{"compound": "antifluorite Li2S", "method": "r²SCAN", "volume [Å³/atom]": 15.3, "expt.": "volume 15.62 Å³/atom (diffraction)"}